We ran PBE on YGaN2 (space group P-4m2) (on the lattice of InGaN2) and found that its average nearest-neighbor distance is 2.032 angstrom and its mean distance between the yttrium site and the 4 closest atoms is 2.184 angstrom.
When Cu₃Co (space group R3̄m, No. 166) is calculated with PBEsol, the lattice parameter a is 2.489 angstrom, the unit-cell edge length c is 24.80 angstrom, the volumetric mass density is 9.347 g/cm3 and the average nearest-neighbor distance is 2.489 angstrom.
When CdMn2O4 (space group Fddd) is calculated with MACE-MPA-0 (machine-learned potential) (remark: doubtful), the GH is 41.54 GPa, the Young's modulus (Voigt–Reuss–Hill average) is 111.5 GPa, the ν_VRH is 0.343, the vL (polycrystal) is 5.678 km/s, the transverse wave speed cT in a polycrystalline solid is 2.779 km/s and the elastic-constant Debye temperature TD is 399.1 K.
We ran PBEsol on a sheet of FeNiBr4 and found that its electronic DOS in a window of about ±0.2 eV centered on the Fermi energy is 0.740 states/eV per atom, its spin polarization P close to the Fermi level is -99.90 % and its maximum local spin moment is 3.493 Bohr magnetons.
We ran LDA on InSc₂Y₃N₆ (space group Cm, No. 8) and found that its calculated energy band gap is 0.57 eV.
We ran SevenNet-0 (machine-learned potential) on CsCl-type AgSc and found that its vL (polycrystal) is 3.883 km/s, its transverse wave speed cT in a polycrystalline solid is 1.467 km/s and its elastic-constant Debye temperature TD is 181.2 K.
When InTiP₂ (space group P4/mmm, No. 123) is calculated with rVV10 (remark: without LO-TO splitting), the maximum zone-center phonon frequency (no LO-TO splitting) is 287 cm⁻¹.
We ran PBE on Ga6SbPSe4 (space group C2/m) and found that its formation energy per atom is -0.27 eV/atom.
When CaF2 (space group P4/mmm) is calculated with PBEsol, the volumetric mass density is 3.214 g/cm3, the average nearest-neighbor distance is 2.367 angstrom, the lattice parameter a is 3.685 angstrom, the unit-cell edge length c is 2.970 angstrom and the closest interatomic contact involving calcium is 2.367 angstrom. In the lab, CaF2 (fluorite, Fm-3m) shows a density of 3.2 g/cm³ (specific gravity).
We ran PBEsol on Zn4ZrP2As2 (space group P4/mmm) (remark: without LO-TO splitting) and found that its maximum zone-center phonon frequency (no LO-TO splitting) is 367 cm⁻¹.
We ran PET-OMat-S (machine-learned potential) on Nb₂InAsS₄ (space group P3̄m1, No. 164) and found that its V/N is 20.5 Å^3/atom.
When CuAu-ordered AlGaN₂ (+1.5% uniaxial strain along [001]) is calculated with PBE, the lowest zone-centre optic mode frequency (negative when imaginary) is 246.4 cm⁻¹, the relative permittivity εr (electronic contribution, averaged over directions) is 5.244, the long-wavelength index of refraction (isotropic average) is 2.290 and the ne − no is -0.002. Experiment gives Al0.5Ga0.5N (alloy, P63mc) an electronic permittivity of 4.4 (film, in the basal plane, infrared ellipsometry).
When Al₃NPAs (space group P3m1, No. 156) is calculated with PET-OMAD-S (machine-learned potential), the lowest zone-centre optic mode frequency (negative when imaginary) is 68.01 cm⁻¹.
We ran PBEsol on TeSe₅ (space group P1, No. 1) (-1% uniaxial strain along [001]) and found that its lowest zone-centre optic mode frequency (negative when imaginary) is 58.01 cm⁻¹.
We ran PBE on GaInO₃ II (+1.5% uniaxial strain along [0001]) and found that its strain energy Es is 1.636 meV atom⁻¹ and its σ (uniaxial, tension positive) is 3.010 GPa.
When skutterudite Pt₄EuGe₁₂ is calculated with PBE+U, the V/N is 19.7 Å^3/atom.
We ran PET-OMAD-S (machine-learned potential) on AuBi₃Ag₃Sb (space group Pmm2, No. 25) (remark: without LO-TO splitting) and found that its maximum zone-center phonon frequency (no LO-TO splitting) is 131 cm⁻¹.
When AsSbSe₃ (space group Pnma, No. 62) is calculated with PET-OMat-S+D3(BJ) (machine-learned potential), the V/N is 25.1 Å^3/atom.
When AlCo (space group P2₁3, No. 198) is calculated with PET-OMAD-S (machine-learned potential), the vL (polycrystal) is 6.726 km/s, the transverse wave speed cT in a polycrystalline solid is 3.560 km/s and the elastic-constant Debye temperature TD is 521.7 K. In experiments on AlCo (Pm-3m), the Debye temperature is 630 K (calorimetric, adiabatic low-temperature calorimetry).
When CuSbF₂Br₂ (space group P4mm, No. 99) is calculated with PBE+D3(BJ), the lattice parameter a is 3.743 angstrom, the unit-cell edge length c is 8.447 angstrom, the volumetric mass density is 5.376 g/cm3 and the average nearest-neighbor distance is 2.370 angstrom.
We ran PET-OMat-S (machine-learned potential) on TlAgSe₂ (space group R3m, No. 160) (remark: without LO-TO splitting) and found that its maximum zone-center phonon frequency (no LO-TO splitting) is 162 cm⁻¹.
We ran PBE on GaSb and found that its V/N is 29.9 Å^3/atom.
When a sheet of HfS2 is calculated with LDA, the average nearest-neighbor distance is 2.511 angstrom, the thickness excluding van der Waals radii is 2.877 angstrom, the lattice parameter a is 3.564 angstrom and the mean distance between the sulfur site and the 3 closest atoms is 2.511 angstrom.
When AlBN2 (space group P3m1) is calculated with r2SCAN (remark: without LO-TO splitting), the maximum zone-center phonon frequency (no LO-TO splitting) is 1023 cm⁻¹.
When TaNbAsP (space group Pmm2) (+1.6% uniaxial strain along [010]) is calculated with PBEsol, the longest P–neighbour distance in the first coordination sphere is 2.557 angstrom and the ⟨ε⊥⟩ is -0.568 %.
When Al₃B₅N₈ (space group Pmm2, No. 25) is calculated with rev-vdW-DF2 (remark: doubtful), the harmonic mean of the directional hole effective masses is 1.095 mₑ.
We ran PBE+U on perovskite KZnF3 (space group Pm-3m) (on the lattice of KNiF3) and found that its calculated energy band gap is 4.76 eV.
When CuNiIr (space group P3m1, No. 156) is calculated with MACE-MPA-0 (machine-learned potential) (remark: without LO-TO splitting), the maximum zone-center phonon frequency (no LO-TO splitting) is 239 cm⁻¹.
We ran TPSS on In₃PAsSb (space group Imm2, No. 44) and found that its V/N is 30.3 Å^3/atom.
When wurtzite AlP (space group P6₃mc, No. 186) is calculated with MACE-MPA-0 (machine-learned potential), the V/N is 20.8 Å^3/atom.
When Al₃Sc₂BN₆ (space group P3m1, No. 156) (on the lattice of Ga2Al3BN6) is calculated with PBE, the electron effective mass is 0.66 mₑ.
We ran PBE on Ga3BAs4 (space group P-43m) and found that its GH is 48.68 GPa, its Young's modulus (Voigt–Reuss–Hill average) is 119.9 GPa, its elastic constant C11 is 122.4 GPa, its elastic constant C12 is 50.52 GPa and its elastic constant C44 is 59.67 GPa.